Simulation summary

When Au₃Cu (Pm-3m, No. 221) (biaxially strained by -2% in the (110) plane) is calculated with DFT-r2SCAN, the density is 17.01 g/cm3, the mean NN distance is 2.779 Å, the smallest first-neighbour distance of gold is 2.779 Å, the longest center-to-vertex distance in the Au coordination polyhedron is 2.924 Å and the out-of-plane strain ε⊥ for the (110) orientation is 3.081 %. We ran DFT-r2SCAN on Al₂GaN₃ (R3, No. 146) and found that its density is 4.274 g/cm3, its mean NN distance is 1.897 Å, its a is 5.422 Å, its unit-cell parameter c is 15.17 Å and its average of the 4 shortest interatomic distances from the N site is 1.911 Å. When Y₃PTe₂ (P-3m1, No. 164) is calculated with DFT-r2SCAN, the density is 5.648 g/cm3, the mean NN distance is 2.937 Å, the a is 4.189 Å, the unit-cell parameter c is 10.70 Å and the average of the 6 shortest interatomic distances from the Te site is 3.113 Å. When Mn₃Zn₂Al (Cmmm, No. 65) is calculated with DFT-r2SCAN, the density is 6.493 g/cm3, the mean NN distance is 2.663 Å, the a is 3.868 Å, the unit-cell parameter b is 11.65 Å, the unit-cell parameter c is 3.660 Å and the average of the 12 shortest interatomic distances from the Zn site is 2.690 Å. We ran DFT-r2SCAN on TiSi₂O₆ (P-31m, No. 162) and found that its density is 4.287 g/cm3, its mean NN distance is 1.797 Å, its a is 4.579 Å, its unit-cell parameter c is 4.266 Å and its average of the 6 shortest interatomic distances from the Si site is 1.774 Å. We ran DFT-r2SCAN on GaBAl₄N₆ (Cm, No. 8) and found that its density is 3.871 g/cm3, its mean NN distance is 1.765 Å, its a is 5.224 Å, its unit-cell parameter b is 9.083 Å, its unit-cell parameter c is 5.210 Å and its lattice angle β of the conventional cell is 109.0 °. In the lab, LaPd2Ga3 (P6/mmm) shows a = 5.444, c = 4.276 Å (diffraction). We ran DFT-r2SCAN on LaPd₂Ga₃ (P6/mmm, No. 191) and found that its density is 8.467 g/cm3, its mean NN distance is 2.742 Å, its a is 5.431 Å, its unit-cell parameter c is 4.307 Å and its average of the 6 shortest interatomic distances from the Pd site is 2.664 Å. When V3B4 (Immm) is measured, the density is 5.5 g/cm³ (given as specific gravity) and a = 2.982, b = 3.06, c = 13.225 Å (295 K, diffraction, on the paper's own axes). When V₃B₄ (Immm, No. 71) is calculated with DFT-r2SCAN, the density is 5.513 g/cm3, the mean NN distance is 1.951 Å, the a is 2.968 Å, the unit-cell parameter b is 3.025 Å, the unit-cell parameter c is 13.15 Å and the average distance from the V site to the atoms in its nearest-neighbour shell is 2.266 Å. We ran DFT-r2SCAN on CrFePd₈Au₂ (Fmmm, No. 69) (remark: not the ground state) and found that its density is 12.36 g/cm3, its mean NN distance is 2.705 Å, its a is 5.664 Å, its unit-cell parameter b is 7.658 Å, its unit-cell parameter c is 16.77 Å and its average distance from Fe to its 12 nearest neighbors is 2.739 Å. When ordered Cd₀.₂₅Hg₀.₇₅HBr (P1, No. 1) is calculated with DFT-PBEsol, the density is 5.247 g/cm3, the mean NN distance is 2.026 Å, the a is 4.007 Å, the unit-cell parameter b is 6.952 Å, the unit-cell parameter c is 12.33 Å and the average distance from Hg to its 4 nearest neighbors is 2.783 Å. We ran DFT-PBEsol on Dy4Pt4BiSb3 (P-43m) and found that its density is 11.75 g/cm3, its mean NN distance is 2.827 Å, its a is 6.567 Å, its average distance from Sb to its 4 nearest neighbors is 2.828 Å and its average distance from Bi to its 4 nearest neighbors is 2.893 Å. When ordered Si₀.₄Ge₀.₆ (Imma, No. 74) is calculated with DFT-r2SCAN, the density is 4.211 g/cm3, the mean NN distance is 2.397 Å, the a is 3.943 Å, the unit-cell parameter b is 3.945 Å, the unit-cell parameter c is 27.79 Å and the average of the 4 shortest interatomic distances from the Si site is 2.396 Å. When NbW₃ (Immm, No. 71) is calculated with DFT-r2SCAN, the density is 16.38 g/cm3, the mean NN distance is 2.754 Å, the a is 3.192 Å, the unit-cell parameter b is 4.520 Å, the unit-cell parameter c is 9.058 Å and the average of the 8 shortest interatomic distances from the Nb site is 2.779 Å. We ran DFT-r2SCAN on InSc₂Hf (P4/mmm, No. 123) and found that its density is 6.983 g/cm3, its mean NN distance is 3.121 Å, its a is 3.291 Å, its unit-cell parameter c is 8.414 Å and its average of the 12 shortest interatomic distances from the In site is 3.167 Å. We ran DFT-r2SCAN on HfTiN₂O (I4mm, No. 107) and found that its density is 5.726 g/cm3, its mean NN distance is 1.926 Å, its a is 3.883 Å, its unit-cell parameter c is 10.40 Å and its average of the 5 shortest interatomic distances from the Ti site is 1.996 Å. When CsGaBr₃ (C2/m, No. 12) is calculated with DFT-r2SCAN, the density is 3.699 g/cm3, the mean NN distance is 2.671 Å, the a is 13.29 Å, the unit-cell parameter b is 7.679 Å, the unit-cell parameter c is 8.705 Å and the lattice angle β of the conventional cell is 116.6 °.